First-principles data

1. SrLuNi3Si5 (Ima2): DFT (PBE) net magnetization 0.0 Bohr magnetons per atom
2. LiTaTeO₆ (No. 146): DFT (r2SCAN) calculated density 6.71 g cm⁻³, signed distance to the hull of all other phases (positive above) -22 meV per atom, atomization energy per atom 5.29 eV/atom
3. CaBeSiO₄ (No. 2): G0W0 with the Bethe-Salpeter equation (from r²SCAN) theoretical Eg^opt (G0W0+BSE) 7.99 eV, lowest direct excitonic transition energy from G₀W₀ and the Bethe–Salpeter equation 8.03 eV, theoretical Eb of the optical-gap exciton 0.69 eV
4. CrPSe3 (P-1): r²SCAN+rVV10 largest local moment 2.86 μ_B, magnetic polarization J 0.32 T; vs experiment: CrPSe3 (C2/m): ordered moment 3.2 μB (for Cr, 25 K, neutron powder diffraction)